First-principles data

Formula, Space group, System, Functional, Remark, Calculated Eg [eV], expt.
Fr2AgAsCl6, Fm-3m, +2.4% biaxial strain in the (001) plane, HSE06, -, 2.07, -
In3AlN3As, Pmm2, -, HSE06, -, 0.00, -
ordered Hf0.5Zr0.5Zn, P4/mmm, -, HSE06, -, 0.00, -
Sr4BaN2Se2, C2/m, at the lattice parameters of BaSr4N2S2, PBEsol, -, 0.74, -
Bi2Mg2Sr, I4/mmm, biaxially strained by +2% in the (001) plane, GW (G0W0 from r2SCAN), "doubtful: the step to a band edge, which was taken from another method's bands, may not hold here", 0.35, -
In5N4P, R3m, "-2.25% [0001] uniaxial strain, lateral dimensions fixed", HSE06, -, 0.00, -
rocksalt barium oxide, -, biaxially strained by +0.5% in the (110) plane, HSE06, -, 3.34, unstrained BaO (Fm-3m): band gap 3.8 eV
SnSrSb2O8, C2/m, -, DSH, -, 5.03, -
ordered Cs0.5Rb0.5AsF4, C2, -, LDA, -, 4.60, -
chromium phosphide (CrP), I41md, at the lattice parameters of VP, HSE06, -, 0.00, -
PbHg4Se4Te, I-4m2, on the lattice of CdHg4Se4Te, HISS, -, 0.85, -
GaV2, I4/mmm, at the lattice parameters of V2Al, HSE06, -, 0.00, -
InZn2Mg3, P4/mmm, -, HSE06, -, 0.00, -
ordered MgTe0.75S0.25, P-43m, -, AM05, -, 2.00, -
silver (Ag), -, uniaxial [110] strain of -1%, TASK, -, 0.00, "unstrained Ag (Fm-3m): band gap 0 eV (a metal, no gap)"
Cd2CaCs2S4, C2/m, -, evGW0@r2SCAN, -, 3.58, -